Calculated properties

Task: estimate the PBE result for beta-quartz SiO₂.
Answer: volume per atom 14.2 Å^3/atom
As measured, SiO2 (P6222) has a volume of 13.23 Å³/atom (diffraction).

Task: estimate the PBE+D3(BJ) result for MoSSe (space group P3̄m1, #164) (-1.5% equibiaxial strain in (0001)).
Answer: volume per atom 18.0 Å^3/atom